compound	space group	case	measured	functional	remark	result
LiLa3MnSb4	#24	-	-	DFT (r2SCAN)	-	magnetic moment 0.00 μB/atom
Cs2CoMnO4	#82	-	-	DFT (r2SCAN)	-	magnetic moment 0.00 μB/atom
CaY2As2	#127	-	-	DFT (PBE)	-	calculated VBM–CBM gap 0.00 eV
TaNF	#5	-	-	DFT (r2SCAN)	-	average volume per atom 13.4 A^3/atom
MgZr	#129	-	-	DFT (r2SCAN)	-	formation energy per atom -0.02 eV atom⁻¹
Na6Pt3H10	Fmmm	start: r²SCAN	-	GW (G0W0 from r2SCAN)	-	calculated VBM–CBM gap 1.71 eV
aluminium tetraoxycarbide	#36	-	-	DFT (r2SCAN)	-	bulk modulus K 138 GPa
Sr2SiSe4	#4	-	-	DFT (PBE)	-	average volume per atom 29.0 A^3/atom
Dion–Jacobson CsLaTa2O7	-	-	-	hybrid DFT (HSE06)	-	formation energy per atom -3.05 eV atom⁻¹
NaHTe	#11	-	-	DFT (r2SCAN)	-	formation energy per atom -0.49 eV atom⁻¹
B1 magnesia	-	-	volume 9.34 Å³/atom (diffraction)	r2SCANh	-	average volume per atom 9.2 A^3/atom
rhombohedral arsenic(III) telluride	-	-	As2Te3 (C2/m): band gap 1.0 eV (298 K)	r2SCAN+D4	-	calculated VBM–CBM gap 0.31 eV
RbY(CO3)2	#166	-	-	DFT (r2SCAN)	-	bulk modulus K 43 GPa
LiAuO2	#47	-	-	DFT (r2SCAN)	-	density ρ 7.90 g cm⁻³; energy above the convex hull of competing phases 101 meV/atom; cohesive energy (E_coh) 3.59 eV atom⁻¹
Ti2Al5Si	#123	-	-	DFT (r2SCAN)	-	density ρ 3.53 g cm⁻³; energy above the convex hull of competing phases 12 meV/atom; cohesive energy (E_coh) 4.42 eV atom⁻¹; density of states at the Fermi level 0.28 per eV per atom
T2-MgAl2C2	-	-	-	r2SCAN+rVV10	-	shear modulus μ 103 GPa; Young's modulus (Y) 249 GPa
Li2MgSiSe4	#7	-	-	r2SCAN+rVV10	-	calculated minimum direct energy gap 3.21 eV
Ba2BiNiO6	#225	-	-	r2SCAN+U	-	formation energy per atom -1.91 eV atom⁻¹
NiMn12Cl26	P-3	-	-	r2SCAN+U+rVV10	the magnetic order is undecided	largest atom-resolved magnetic moment 4.49 Bohr magnetons; magnetization 0.78 T; energetic preference for ferromagnetism over the lowest-lying alternative ordering -11 meV per magnetic atom
Cs7Co7O16	#81	element: Cs	-	the filling of voids (a learned potential's choice of filling)	-	incorporated Cs content x (atoms/f.u.) 1
Rb2K2V4O11	#5	-	-	r2SCAN+U	-	average volume per atom 16.5 A^3/atom
chalcopyrite BeCN2	-	-	-	DFT (r2SCAN)	-	calculated VBM–CBM gap 4.36 eV
AcCu3Mn4O12	#204	-	-	DFT (r2SCAN)	-	formation energy per atom -1.88 eV atom⁻¹
TiNb2Ni9	I4/mmm	-	-	DFT (r2SCAN)	-	formation energy per atom -0.32 eV atom⁻¹